Relaxed structures from a DFT study of interstitial Mn in GeAsSe (Pnna)

They can include metastable forms and reference structures, such as a clean host or a free molecule. Learned potentials proposed many of the starting structures, and made any amorphous part.

A periodic cell (As16Ge16MnSe16, charge -3, atomic moments summing to 3.6 μB), relaxed in r2SCAN+rVV10 with forces of up to 0.14 eV/Å left:
49
Lattice="10.1717 0 0 0 10.1885 0 0 0 11.9088" pbc="T T T"
Se 1.709 2.156 0.858
Se 7.375 1.53 1.236
Se 0.365 8.572 1.246
As 9.723 4.34 1.373
As 4.636 4.378 1.406
As 7.94 6.045 1.527
As 2.95 6.126 1.586
Se 5.325 8.653 1.59
Ge 1.474 0.138 2.49
Ge 3.502 2.484 2.476
Ge 8.837 2.54 2.805
Ge 9.096 7.709 2.916
Mn 3.987 0.074 2.96
Ge 1.244 5.075 3.017
Ge 6.393 0.31 3.056
Ge 6.337 5.017 3.078
Ge 3.964 7.524 3.334
As 10.005 0.898 4.25
Se 2.236 3.411 4.351
As 8.185 9.426 4.401
Se 7.343 3.38 4.484
Se 0.193 6.519 4.566
Se 5.544 6.501 4.749
As 2.585 8.941 4.803
As 4.193 0.591 5.3
Se 3.022 6.729 7.201
As 5.525 9.349 7.208
Se 4.77 3.51 7.267
Se 9.963 3.555 7.32
As 7.304 0.869 7.416
Se 8.021 6.706 7.382
As 2.079 0.922 7.538
As 0.404 9.278 7.51
Ge 3.841 5.099 8.795
Ge 8.954 5.101 8.809
Ge 6.208 2.514 8.878
Ge 1.573 7.603 8.886
Ge 3.879 10.146 8.929
Ge 6.472 7.674 9.011
Ge 1.042 2.524 9.078
Ge 8.846 10.096 9.094
As 7.286 4.157 10.369
As 5.555 5.869 10.418
As 0.467 5.994 10.387
Se 4.763 1.511 10.492
As 2.177 4.208 10.482
Se 3.042 8.572 10.501
Se 9.623 1.58 10.573
Se 8.038 8.538 10.667

A periodic cell (As32Ge32MnSe32, charge -2, atomic moments summing to 3.1 μB), relaxed in r2SCAN+rVV10:
97
Lattice="10.1717 10.1885 0 10.1717 -10.1885 0 10.1717 0 -11.9088" pbc="T T T"
As 24.028 -4.803 -11.468
Mn 22.514 -3.206 -10.692
Se 25.899 -1.497 -10.585
Se 12.302 1.57 -10.601
Se 27.687 1.656 -10.56
Se 20.664 8.613 -10.575
Se 15.635 -1.588 -10.51
Se 17.673 1.354 -10.532
Se 22.501 1.586 -10.521
As 15.232 3.718 -10.468
As 14.856 -5.939 -10.35
Se 20.637 -1.544 -10.412
As 18.212 5.987 -10.36
As 19.936 -5.919 -10.321
As 13.113 -4.188 -10.344
As 18.196 -4.18 -10.298
As 19.943 4.217 -10.317
Ge 24.269 -2.446 -9.099
Ge 11.428 0 -9.081
Ge 26.748 0.082 -9.085
Ge 16.542 -0.023 -8.98
Ge 13.756 2.524 -8.966
Ge 18.894 -7.573 -8.876
Ge 21.72 -4.808 -8.937
Ge 14.198 -2.544 -8.87
Ge 21.668 0.053 -8.92
Ge 18.889 2.533 -8.86
Ge 23.939 2.597 -8.91
Ge 19.263 7.667 -8.897
Ge 16.499 5.052 -8.847
Ge 16.523 -5.083 -8.728
Ge 19.225 -2.583 -8.712
Ge 21.611 5.136 -8.738
As 13.083 -0.871 -7.456
As 8.041 -0.819 -7.46
As 9.802 0.917 -7.456
As 25.102 0.99 -7.478
As 23.432 -0.8 -7.436
As 14.808 0.896 -7.448
As 19.96 0.91 -7.36
Se 12.429 3.733 -7.432
Se 15.421 6.594 -7.435
As 18.198 -0.844 -7.329
Se 17.41 3.522 -7.283
Se 17.428 -6.661 -7.225
Se 10.539 -3.459 -7.244
Se 15.618 -3.501 -7.214
Se 22.547 3.571 -7.236
Se 20.646 -3.587 -7.148
Se 18.297 -3.497 -4.74
Se 19.922 3.527 -4.724
Se 14.895 3.562 -4.685
Se 14.897 -6.647 -4.601
Se 7.98 -3.504 -4.603
As 15.741 -0.708 -4.644
Se 9.804 3.477 -4.61
Se 13.059 6.689 -4.626
Se 13.059 -3.429 -4.478
As 22.47 0.831 -4.463
As 12.303 0.876 -4.46
As 17.466 0.995 -4.474
As 5.486 -0.864 -4.376
As 20.724 -0.906 -4.424
As 7.228 0.887 -4.377
As 10.614 -0.916 -4.273
Ge 16.725 -2.488 -3.224
Ge 8.89 5.115 -3.169
Ge 13.984 5.097 -3.151
Ge 11.208 -7.636 -3.099
Ge 8.88 -5.128 -3.134
Ge 14.002 -5.069 -3.077
Ge 11.257 2.517 -2.985
Ge 16.268 2.55 -3.003
Ge 11.639 7.641 -2.968
Ge 6.573 -2.541 -2.949
Ge 13.988 -0.211 -2.896
Ge 19.057 0.037 -2.859
Ge 6.139 2.568 -2.942
Ge 3.785 0.019 -2.809
Ge 8.909 0.016 -2.774
Ge 11.693 -2.535 -2.719
As 15.69 -4.102 -1.555
As 12.321 -6.049 -1.542
As 10.554 -4.32 -1.49
As 12.313 4.219 -1.549
As 17.355 4.22 -1.549
As 7.217 4.271 -1.536
As 10.556 5.964 -1.548
As 15.633 5.982 -1.535
Se 9.816 -8.561 -1.386
Se 18.105 -1.566 -1.446
Se 14.847 1.531 -1.435
Se 2.871 -1.561 -1.309
Se 7.969 -1.562 -1.282
Se 4.716 1.586 -1.293
Se 9.841 1.599 -1.284
Se 13.041 -1.876 -0.873

A periodic cell (As16Ge16MnSe16, charge -2, atomic moments summing to 3.1 μB), relaxed in r2SCAN+rVV10 with forces of up to 0.21 eV/Å left:
49
Lattice="10.1717 0 0 0 10.1885 0 0 0 11.9088" pbc="T T T"
As 4.015 4.707 0.518
Se 2.115 1.459 1.346
Mn 5.619 3.194 1.263
Se 5.597 8.623 1.395
Se 0.106 8.719 1.391
As 2.665 6.446 1.472
Se 7.446 1.547 1.555
As 8.132 5.88 1.601
As 9.871 4.152 1.651
Ge 3.77 2.461 2.744
Ge 1.249 10.125 2.903
Ge 6.313 4.823 3.003
Ge 4.126 7.632 2.985
Ge 6.377 10.151 3.035
Ge 1.379 5.167 3.119
Ge 9.067 7.585 3.093
Ge 8.841 2.591 3.271
As 2.973 9.221 4.433
As 4.607 0.868 4.489
Se 2.518 3.607 4.47
Se 5.479 6.487 4.549
As 9.845 0.821 4.607
As 8.048 9.258 4.604
Se 0.447 6.691 4.675
Se 7.425 3.651 4.809
Se 9.709 3.518 7.167
Se 7.944 6.667 7.227
Se 2.922 6.574 7.254
As 2.108 0.767 7.382
As 5.448 9.352 7.405
Se 4.754 3.389 7.489
As 0.378 9.233 7.459
As 7.179 0.938 7.577
Ge 1.033 2.531 8.747
Ge 8.892 5.102 8.726
Ge 3.796 5.065 8.841
Ge 6.522 7.701 8.842
Ge 1.53 7.622 8.904
Ge 8.899 10.164 9.044
Ge 3.842 0.195 9.111
Ge 6.177 2.526 9.229
As 0.415 5.954 10.309
As 2.089 4.15 10.37
As 7.25 4.361 10.449
As 5.458 6.06 10.366
Se 9.793 1.605 10.486
Se 2.944 8.616 10.501
Se 7.978 8.581 10.531
Se 4.904 1.766 11.085

A periodic cell (As32Ge32MnSe32, charge -2, atomic moments summing to 3.1 μB), relaxed in r2SCAN+rVV10:
97
Lattice="10.1717 10.1885 0 10.1717 -10.1885 0 10.1717 0 -11.9088" pbc="T T T"
As 24.33 -5.417 -11.425
Mn 15.74 3.23 -10.693
Se 25.861 -1.547 -10.602
Se 12.27 1.498 -10.586
Se 27.7 1.584 -10.559
Se 15.715 -1.57 -10.499
Se 20.494 -1.385 -10.53
Se 22.527 1.601 -10.541
Se 20.666 8.54 -10.549
As 22.968 -3.721 -10.419
Se 17.577 1.558 -10.386
As 14.895 -5.972 -10.34
As 19.984 -5.969 -10.32
As 13.158 -4.209 -10.35
As 18.244 -4.208 -10.302
As 19.989 4.214 -10.304
As 18.24 5.942 -10.323
Ge 13.911 2.504 -9.158
Ge 11.438 -0.071 -9.072
Ge 26.747 0.018 -9.071
Ge 21.621 0.037 -9.015
Ge 18.914 -7.642 -8.877
Ge 14.249 -2.557 -8.899
Ge 24.439 -2.491 -8.939
Ge 16.528 -0.021 -8.891
Ge 23.959 2.564 -8.903
Ge 16.445 4.858 -8.918
Ge 19.266 7.607 -8.862
Ge 21.674 -5.007 -8.797
Ge 19.274 -2.518 -8.823
Ge 16.561 -5.109 -8.728
Ge 18.971 2.634 -8.696
Ge 21.652 5.133 -8.731
As 13.102 -0.933 -7.462
As 23.355 -0.847 -7.484
As 9.811 0.858 -7.456
As 14.755 0.875 -7.452
As 25.076 0.916 -7.48
As 8.036 -0.865 -7.43
Se 12.628 3.634 -7.443
Se 15.621 6.549 -7.39
As 18.248 -0.852 -7.325
As 20.02 0.899 -7.332
Se 17.467 -6.693 -7.233
Se 10.579 -3.48 -7.217
Se 15.634 -3.539 -7.221
Se 20.76 -3.48 -7.23
Se 22.571 3.544 -7.237
Se 17.548 3.644 -7.137
Se 18.216 -3.522 -4.705
Se 19.858 3.494 -4.742
Se 13.074 6.652 -4.654
Se 7.939 -3.49 -4.641
Se 13.074 -3.547 -4.611
Se 9.81 3.519 -4.605
Se 14.886 3.494 -4.629
Se 14.892 -6.768 -4.451
As 15.659 -0.816 -4.477
As 22.406 0.741 -4.545
As 20.682 -0.966 -4.432
As 5.446 -0.881 -4.435
As 10.562 -0.87 -4.386
As 12.299 0.885 -4.39
As 17.409 0.916 -4.433
As 7.153 0.911 -4.296
Ge 11.205 -7.676 -3.179
Ge 8.885 -5.097 -3.196
Ge 13.956 -5.108 -3.064
Ge 16.741 -2.537 -3.094
Ge 8.905 5.134 -3.119
Ge 13.975 5.093 -3.144
Ge 11.662 -2.55 -2.967
Ge 6.527 -2.516 -2.991
Ge 16.319 2.559 -2.97
Ge 11.701 7.66 -2.964
Ge 11.214 2.558 -2.949
Ge 8.874 -0.004 -2.793
Ge 14.005 0.005 -2.824
Ge 19.067 -0.007 -2.841
Ge 3.824 0.215 -2.806
Ge 6.121 2.54 -2.709
As 12.236 -6.045 -1.559
As 10.547 -4.23 -1.57
As 17.401 4.248 -1.555
As 15.627 -4.124 -1.525
As 12.318 4.227 -1.523
As 7.231 4.337 -1.459
As 10.595 5.985 -1.535
As 15.64 5.989 -1.549
Se 9.835 -8.589 -1.41
Se 18.129 -1.595 -1.378
Se 2.942 -1.527 -1.372
Se 7.96 -1.597 -1.308
Se 13.072 -1.562 -1.314
Se 9.793 1.588 -1.295
Se 14.917 1.578 -1.307
Se 4.817 1.856 -0.843

A periodic cell (As32Ge32MnSe32, atomic moments summing to 4.4 μB), relaxed in r2SCAN+rVV10:
97
Lattice="10.1717 10.1885 0 10.1717 -10.1885 0 10.1717 0 -11.9088" pbc="T T T"
Se 20.665 -1.46 -10.678
Se 15.639 -1.604 -10.611
Se 25.809 -1.585 -10.585
Se 12.36 1.587 -10.606
Se 17.479 1.563 -10.63
Se 27.606 1.6 -10.58
Se 20.71 8.589 -10.597
Se 22.614 1.666 -10.523
As 19.95 -5.976 -10.383
As 18.204 -4.227 -10.405
As 23.304 -4.219 -10.394
As 14.86 4.22 -10.381
As 14.891 -5.971 -10.303
As 13.141 -4.233 -10.323
As 19.974 4.304 -10.303
As 18.203 6.002 -10.326
Ge 11.451 -0.003 -9.115
Ge 16.519 -0.018 -9.104
Ge 26.711 0.009 -9.085
Ge 21.667 0.061 -9.096
Ge 19.255 -2.515 -8.988
Ge 18.859 -7.63 -8.927
Ge 24.389 -2.55 -8.937
Ge 14.228 -2.539 -8.917
Ge 13.747 2.567 -8.939
Ge 18.908 2.584 -8.925
Ge 19.302 7.675 -8.9
Ge 21.623 -5.087 -8.8
Ge 23.996 2.571 -8.816
Ge 16.515 5.106 -8.764
Ge 16.566 -5.064 -8.737
Ge 21.648 5.138 -8.678
As 13.127 -0.855 -7.502
As 18.216 -0.853 -7.51
As 23.299 -0.881 -7.49
As 8.046 -0.834 -7.475
As 9.801 0.897 -7.506
As 14.865 0.901 -7.519
As 19.97 0.897 -7.505
Se 20.762 -3.399 -7.38
As 25.069 0.848 -7.435
Se 15.68 -3.447 -7.256
Se 17.383 3.442 -7.327
Se 12.344 3.541 -7.275
Se 15.601 6.672 -7.254
Se 17.481 -6.649 -7.249
Se 10.569 -3.424 -7.228
Se 22.543 3.54 -7.192
Se 14.885 -6.758 -4.684
Se 7.933 -3.62 -4.725
Se 18.182 -3.593 -4.654
Se 13.084 -3.549 -4.659
Se 19.946 3.432 -4.657
Se 14.925 3.46 -4.726
Se 13.051 6.692 -4.74
Se 9.751 3.339 -4.592
As 5.399 -0.96 -4.452
As 10.54 -0.973 -4.461
As 7.192 0.71 -4.489
As 15.64 -0.942 -4.412
As 20.705 -0.911 -4.414
As 12.285 0.814 -4.396
As 17.378 0.811 -4.412
As 22.459 0.825 -4.419
Ge 13.994 5.085 -3.285
Ge 13.989 -5.161 -3.196
Ge 8.872 -5.143 -3.184
Ge 6.504 -2.652 -3.087
Ge 6.159 2.448 -3.059
Ge 8.899 5.001 -3.147
Ge 11.203 -7.688 -2.993
Ge 11.647 -2.596 -3.017
Ge 16.762 -2.616 -3.007
Ge 16.286 2.512 -3.016
Ge 11.644 7.584 -3.03
Ge 11.242 2.483 -2.929
Ge 3.788 -0.051 -2.824
Ge 13.971 -0.051 -2.818
Ge 8.935 0.034 -2.834
Ge 19.051 -0.036 -2.801
As 12.407 4.219 -1.656
As 12.32 -6.017 -1.59
As 10.565 -4.281 -1.592
As 15.651 -4.287 -1.595
As 7.205 4.14 -1.573
As 17.371 4.183 -1.578
As 10.603 5.895 -1.597
As 15.612 5.906 -1.623
Se 8.106 -1.884 -1.47
Se 2.867 -1.643 -1.353
Se 4.749 1.523 -1.354
Se 9.797 -8.634 -1.315
Se 13.04 -1.629 -1.33
Se 18.148 -1.641 -1.329
Se 14.872 1.566 -1.347
Se 10.139 2.26 -0.84
Mn 8.994 0.207 -0.246

A periodic cell (As32Ge32MnSe32, atomic moments summing to 4.5 μB), relaxed in r2SCAN+rVV10:
97
Lattice="10.1717 10.1885 0 10.1717 -10.1885 0 10.1717 0 -11.9088" pbc="T T T"
Se 17.338 1.574 -10.76
As 19.819 4.48 -10.678
Se 15.662 -1.621 -10.576
Se 12.388 1.641 -10.574
Se 27.62 1.644 -10.576
Se 20.725 8.679 -10.642
Se 25.752 -1.502 -10.544
Se 22.354 1.539 -10.481
As 18.079 6.179 -10.456
As 13.157 -4.16 -10.444
Se 20.68 -1.633 -10.444
As 14.813 -5.996 -10.331
As 19.966 -5.935 -10.312
As 18.182 -4.224 -10.304
As 23.317 -4.183 -10.286
As 14.89 4.25 -10.313
Ge 19.083 2.467 -9.354
Ge 11.469 0.039 -9.108
Ge 16.567 0.031 -9.145
Ge 26.671 0.099 -9.068
Ge 21.498 5.226 -9.013
Ge 19.24 7.778 -9.017
Ge 18.868 -7.606 -8.906
Ge 14.211 -2.53 -8.929
Ge 21.582 -0.09 -8.893
Ge 23.825 2.537 -8.936
Ge 13.791 2.584 -8.895
Ge 19.247 -2.606 -8.802
Ge 24.437 -2.534 -8.842
Ge 16.615 5.152 -8.774
Ge 16.493 -5.121 -8.727
Ge 21.633 -5.068 -8.694
As 8.026 -0.793 -7.501
As 13.141 -0.835 -7.503
As 9.805 0.919 -7.497
As 14.907 0.895 -7.521
As 25.002 0.967 -7.454
Se 17.535 3.404 -7.46
Se 10.473 -3.452 -7.394
As 18.051 -0.959 -7.44
As 23.366 -0.877 -7.389
Se 22.423 3.731 -7.338
Se 17.444 -6.682 -7.235
Se 15.533 -3.56 -7.236
Se 20.698 -3.537 -7.155
Se 12.372 3.515 -7.224
Se 15.701 6.68 -7.213
As 20.036 0.369 -7.054
Mn 20.016 2.859 -7.007
Se 14.887 -6.638 -4.672
Se 7.973 -3.536 -4.627
Se 13.014 -3.501 -4.632
Se 18.189 -3.511 -4.587
Se 9.812 3.524 -4.583
Se 14.908 3.485 -4.608
Se 13.099 6.674 -4.587
Se 19.867 3.387 -4.482
As 5.489 -0.871 -4.41
As 10.541 -0.864 -4.372
As 15.637 -0.888 -4.367
As 20.764 -0.941 -4.421
As 22.48 0.841 -4.417
As 7.222 0.89 -4.403
As 12.299 0.871 -4.384
As 17.376 0.86 -4.37
Ge 13.974 -5.073 -3.157
Ge 8.846 -5.063 -3.071
Ge 8.939 5.117 -3.065
Ge 13.971 5.067 -3.119
Ge 6.558 -2.549 -2.969
Ge 6.115 2.579 -2.998
Ge 11.277 -7.71 -2.901
Ge 11.633 -2.538 -2.95
Ge 16.755 -2.546 -2.95
Ge 11.218 2.537 -2.935
Ge 16.297 2.533 -2.927
Ge 11.689 7.64 -2.881
Ge 3.815 -0.011 -2.812
Ge 8.873 0.022 -2.777
Ge 13.966 -0.006 -2.773
Ge 19.094 -0.026 -2.818
As 12.319 -5.955 -1.533
As 10.559 -4.217 -1.516
As 15.63 -4.202 -1.537
As 7.199 4.234 -1.535
As 12.332 4.177 -1.489
As 17.359 4.226 -1.486
As 15.627 5.984 -1.524
Se 4.661 1.646 -1.357
As 10.617 5.955 -1.436
Se 9.843 -8.664 -1.273
Se 3.021 -1.591 -1.262
Se 7.967 -1.585 -1.308
Se 13.04 -1.587 -1.281
Se 18.17 -1.58 -1.299
Se 9.782 1.601 -1.278
Se 14.868 1.581 -1.27

A periodic cell (As32Ge32MnSe32, charge +2, atomic moments summing to 4.5 μB), relaxed in r2SCAN+rVV10:
97
Lattice="10.1717 10.1885 0 10.1717 -10.1885 0 10.1717 0 -11.9088" pbc="T T T"
Se 15.641 -1.618 -10.586
Se 20.72 -1.604 -10.6
Se 12.367 1.582 -10.597
Se 17.444 1.597 -10.582
Se 22.587 1.554 -10.57
Se 20.671 8.611 -10.575
As 19.953 -5.968 -10.366
As 18.198 -4.226 -10.354
As 23.308 -4.239 -10.38
Se 25.957 -1.666 -10.4
Se 27.461 1.648 -10.385
As 14.856 -5.983 -10.303
As 13.125 -4.231 -10.326
As 14.892 4.209 -10.35
As 19.966 4.214 -10.324
As 18.234 5.966 -10.318
Ge 11.482 -0.014 -9.107
Ge 16.54 -0.008 -9.11
Ge 21.596 -0.002 -9.105
Ge 14.231 -2.556 -8.91
Ge 19.302 -2.547 -8.931
Ge 13.779 2.54 -8.933
Ge 23.927 2.544 -8.865
Ge 18.845 2.552 -8.911
Ge 19.319 7.637 -8.87
Ge 18.963 -7.592 -8.824
Ge 21.63 -5.093 -8.762
Ge 24.279 -2.603 -8.828
Ge 26.708 -0.013 -8.832
Ge 16.541 -5.088 -8.73
Ge 16.542 5.095 -8.736
Ge 21.625 5.098 -8.719
As 13.139 -0.874 -7.49
As 18.208 -0.875 -7.5
As 23.223 -0.877 -7.45
As 9.864 0.882 -7.458
As 14.88 0.877 -7.507
As 19.946 0.88 -7.496
As 8.129 -0.873 -7.363
As 24.96 0.877 -7.366
Se 20.717 -3.509 -7.268
Se 12.375 3.517 -7.272
Se 17.462 -6.687 -7.238
Se 10.579 -3.489 -7.219
Se 15.642 -3.501 -7.235
Se 17.443 3.516 -7.24
Se 22.503 3.502 -7.221
Se 15.626 6.704 -7.244
Se 14.887 -6.696 -4.621
Se 7.975 -3.505 -4.62
Se 13.077 -3.503 -4.608
Se 18.199 -3.496 -4.64
Se 9.797 3.492 -4.642
Se 14.835 3.48 -4.634
Se 19.954 3.491 -4.611
Se 13.072 6.685 -4.638
As 15.634 -0.876 -4.461
As 17.396 0.872 -4.468
As 5.473 -0.875 -4.371
As 10.539 -0.887 -4.364
As 20.771 -0.886 -4.429
As 7.219 0.87 -4.378
As 12.262 0.882 -4.426
As 22.495 0.884 -4.372
Ge 8.895 -5.08 -3.133
Ge 13.971 -5.113 -3.133
Ge 16.682 -2.599 -3.07
Ge 16.366 2.604 -3.064
Ge 8.9 5.077 -3.144
Ge 13.971 5.108 -3.139
Ge 11.215 -7.629 -2.952
Ge 11.663 -2.548 -2.951
Ge 11.195 2.552 -2.96
Ge 11.68 7.646 -2.965
Ge 6.578 -2.537 -2.946
Ge 13.938 -0.029 -2.879
Ge 19.108 0.05 -2.885
Ge 6.126 2.543 -2.947
Ge 3.817 0.009 -2.763
Ge 8.881 0.01 -2.762
As 12.301 -5.959 -1.512
As 10.558 -4.207 -1.522
As 15.652 -4.218 -1.548
As 7.228 4.227 -1.529
As 12.295 4.233 -1.535
As 17.381 4.236 -1.535
As 10.564 5.976 -1.546
As 15.634 5.981 -1.532
Se 18.163 -1.59 -1.389
Se 14.884 1.606 -1.372
Se 9.784 -8.617 -1.298
Se 2.893 -1.584 -1.287
Se 7.982 -1.584 -1.276
Se 13.084 -1.548 -1.299
Se 4.711 1.608 -1.274
Se 9.795 1.611 -1.282
Mn 16.524 0.004 -0.289

A periodic cell (As32Ge32MnSe32, charge +2, atomic moments summing to 4.5 μB), relaxed in r2SCAN+rVV10:
97
Lattice="10.1717 10.1885 0 10.1717 -10.1885 0 10.1717 0 -11.9088" pbc="T T T"
Se 15.662 -1.609 -10.637
Se 20.717 -1.596 -10.616
Se 25.785 -1.589 -10.584
Se 12.344 1.577 -10.616
Se 17.412 1.592 -10.632
Se 22.535 1.595 -10.604
Se 27.614 1.579 -10.576
Se 20.692 8.581 -10.622
As 13.211 -4.229 -10.496
As 19.869 4.211 -10.485
As 14.941 -5.988 -10.389
As 18.216 -4.224 -10.364
As 23.284 -4.226 -10.359
As 14.851 4.209 -10.362
As 18.129 5.963 -10.412
As 19.957 -5.976 -10.346
Ge 11.444 -0.008 -9.126
Ge 16.532 -0.006 -9.136
Ge 21.612 -0.009 -9.118
Ge 26.697 -0.004 -9.091
Ge 14.226 -2.548 -8.99
Ge 18.837 2.544 -8.985
Ge 24.035 2.494 -9.015
Ge 21.624 5.099 -9.022
Ge 19.183 7.689 -9.034
Ge 18.856 -7.64 -8.919
Ge 24.373 -2.555 -8.922
Ge 19.306 -2.544 -8.941
Ge 13.749 2.537 -8.946
Ge 16.505 5.088 -8.754
Ge 16.561 -5.084 -8.746
Ge 21.62 -5.091 -8.747
Se 10.696 -3.424 -7.464
As 8.04 -0.862 -7.485
As 13.136 -0.88 -7.542
As 18.201 -0.867 -7.526
As 23.272 -0.873 -7.5
As 9.798 0.876 -7.507
As 14.868 0.872 -7.535
As 19.934 0.885 -7.54
As 25.028 0.869 -7.478
Se 22.374 3.459 -7.45
Se 17.448 -6.678 -7.257
Se 15.581 -3.514 -7.283
Se 20.72 -3.482 -7.269
Se 12.35 3.493 -7.273
Se 17.498 3.538 -7.284
Se 15.627 6.691 -7.26
Mn 11.384 -5.084 -5.648
Se 14.851 -6.669 -4.653
Se 18.143 -3.504 -4.662
Se 9.783 3.491 -4.672
Se 14.874 3.49 -4.662
Se 13.058 6.68 -4.669
Se 7.979 -3.552 -4.643
Se 13.054 -3.507 -4.566
Se 19.943 3.482 -4.563
As 5.463 -0.88 -4.43
As 10.555 -0.868 -4.401
As 15.638 -0.87 -4.405
As 20.708 -0.881 -4.412
As 7.208 0.871 -4.439
As 12.305 0.873 -4.423
As 17.372 0.87 -4.412
As 22.457 0.863 -4.407
Ge 8.89 5.092 -3.182
Ge 13.958 5.089 -3.181
Ge 8.834 -5.064 -3.057
Ge 14.004 -5.141 -3.07
Ge 6.562 -2.537 -2.996
Ge 16.751 -2.544 -2.99
Ge 6.117 2.541 -3.002
Ge 16.267 2.545 -2.981
Ge 11.202 2.555 -3.003
Ge 11.653 7.635 -3
Ge 11.265 -7.697 -2.877
Ge 11.584 -2.49 -2.881
Ge 3.804 -0.011 -2.814
Ge 8.874 0.024 -2.815
Ge 13.973 0.02 -2.806
Ge 19.043 -0.01 -2.806
As 7.221 4.214 -1.576
As 12.291 4.229 -1.57
As 10.546 5.975 -1.573
As 15.609 5.995 -1.577
As 12.298 -5.961 -1.481
As 10.538 -4.211 -1.485
As 15.672 -4.203 -1.529
As 17.326 4.22 -1.51
Se 9.738 -8.577 -1.305
Se 2.881 -1.588 -1.328
Se 7.986 -1.591 -1.341
Se 13.104 -1.6 -1.311
Se 18.139 -1.588 -1.31
Se 4.69 1.609 -1.339
Se 9.794 1.605 -1.327
Se 14.866 1.602 -1.303

A periodic cell (As16Ge16MnSe16, charge +2, atomic moments summing to 4.5 μB), relaxed in r2SCAN+rVV10 with forces of up to 0.12 eV/Å left:
49
Lattice="10.1717 0 0 0 10.1885 0 0 0 11.9088" pbc="T T T"
Se 0.415 8.535 1.212
Se 5.496 8.544 1.245
Se 2.146 1.578 1.276
Se 7.212 1.586 1.261
As 9.804 4.173 1.434
As 3.025 5.916 1.432
As 8.035 5.896 1.412
As 4.7 4.119 1.508
Ge 1.279 10.132 2.732
Ge 6.329 10.163 2.746
Ge 8.749 2.458 2.831
Ge 9.054 7.657 2.78
Ge 4.081 7.595 2.897
Ge 3.559 2.488 2.95
Ge 1.333 5.045 2.982
Ge 6.353 5.091 3.038
As 9.78 0.825 4.34
As 2.942 9.241 4.333
As 8.018 9.271 4.32
As 4.661 0.824 4.379
Se 7.322 3.481 4.537
Se 0.397 6.703 4.467
Se 2.163 3.541 4.593
Se 5.475 6.627 4.592
Mn 9.085 4.999 5.557
Se 4.739 3.469 7.194
Se 2.782 6.588 7.157
Se 8.101 6.659 7.326
As 2.133 0.856 7.423
Se 9.64 3.367 7.411
As 5.493 9.315 7.408
As 7.228 0.892 7.466
As 0.381 9.292 7.46
Ge 3.774 5.057 8.64
Ge 6.087 2.525 8.921
Ge 8.853 5.053 8.922
Ge 1.471 7.599 8.868
Ge 6.492 7.662 8.905
Ge 1.131 2.454 8.992
Ge 3.798 10.151 9.02
Ge 8.878 10.165 9.061
As 2.159 4.22 10.326
As 5.368 5.989 10.276
As 7.079 4.231 10.408
As 0.421 5.957 10.379
Se 4.642 1.559 10.542
Se 2.925 8.54 10.498
Se 7.972 8.545 10.526
Se 9.793 1.555 10.576

A periodic cell (As32Ge32MnSe32, charge +2, atomic moments summing to 4.5 μB), relaxed in r2SCAN+rVV10:
97
Lattice="10.1717 10.1885 0 10.1717 -10.1885 0 10.1717 0 -11.9088" pbc="T T T"
Se 15.655 -1.594 -10.616
Se 20.722 -1.597 -10.592
Se 25.828 -1.599 -10.584
Se 12.38 1.596 -10.604
Se 17.414 1.608 -10.604
Se 22.53 1.598 -10.576
Se 27.637 1.592 -10.588
Se 20.781 8.585 -10.613
As 13.197 -4.211 -10.41
As 14.85 4.206 -10.387
As 19.98 4.217 -10.432
As 18.221 5.968 -10.439
As 14.911 -5.99 -10.342
As 19.975 -5.97 -10.343
As 18.228 -4.226 -10.347
As 23.299 -4.212 -10.342
Ge 11.477 0.015 -9.11
Ge 16.547 -0.014 -9.11
Ge 21.643 -0.019 -9.102
Ge 26.715 0.016 -9.102
Ge 18.934 2.497 -9.034
Ge 19.254 7.703 -9.043
Ge 18.869 -7.632 -8.919
Ge 19.316 -2.55 -8.916
Ge 14.254 -2.537 -8.938
Ge 24.407 -2.538 -8.92
Ge 23.956 2.542 -8.924
Ge 13.769 2.55 -8.923
Ge 21.687 5.073 -8.866
Ge 16.517 5.15 -8.847
Ge 16.561 -5.086 -8.735
Ge 21.63 -5.086 -8.734
As 8.062 -0.859 -7.51
As 13.148 -0.865 -7.504
As 18.215 -0.869 -7.494
As 23.311 -0.871 -7.483
As 9.811 0.885 -7.505
As 14.882 0.874 -7.511
As 19.964 0.873 -7.516
As 25.053 0.884 -7.489
Se 10.58 -3.474 -7.357
Se 15.645 -3.484 -7.257
Se 12.377 3.512 -7.253
Se 17.47 3.52 -7.348
Se 22.543 3.564 -7.277
Se 15.67 6.675 -7.262
Se 17.463 -6.678 -7.25
Se 20.737 -3.482 -7.247
Mn 19.167 5.072 -6.266
Se 14.891 -6.691 -4.653
Se 13.073 6.675 -4.66
Se 13.021 -3.539 -4.632
Se 18.168 -3.496 -4.642
Se 9.799 3.481 -4.644
Se 14.938 3.511 -4.633
Se 8.143 -3.468 -4.472
As 5.492 -0.868 -4.438
As 10.585 -0.886 -4.378
As 15.651 -0.874 -4.381
As 20.723 -0.876 -4.409
As 7.248 0.873 -4.415
As 12.318 0.866 -4.39
As 17.385 0.876 -4.374
As 22.482 0.861 -4.428
Se 19.822 3.414 -4.444
Ge 14.014 -5.088 -3.159
Ge 8.9 5.091 -3.167
Ge 13.958 5.081 -3.169
Ge 16.771 -2.538 -2.968
Ge 11.212 2.542 -2.972
Ge 6.146 2.554 -2.991
Ge 11.666 7.639 -2.998
Ge 11.34 -7.691 -2.878
Ge 8.896 -5.1 -2.894
Ge 6.485 -2.498 -2.907
Ge 11.68 -2.545 -2.932
Ge 16.295 2.545 -2.927
Ge 3.824 0.002 -2.821
Ge 8.908 0.007 -2.799
Ge 13.987 0.005 -2.78
Ge 19.077 0.007 -2.789
As 15.668 -4.208 -1.552
As 7.235 4.226 -1.555
As 10.565 5.976 -1.57
As 12.39 -5.962 -1.501
As 12.304 4.223 -1.549
As 15.579 5.986 -1.529
As 10.65 -4.212 -1.431
As 17.309 4.228 -1.422
Se 9.83 -8.584 -1.291
Se 2.907 -1.582 -1.338
Se 7.987 -1.602 -1.318
Se 13.105 -1.593 -1.286
Se 18.176 -1.578 -1.299
Se 4.735 1.587 -1.328
Se 9.802 1.591 -1.298
Se 14.86 1.606 -1.28
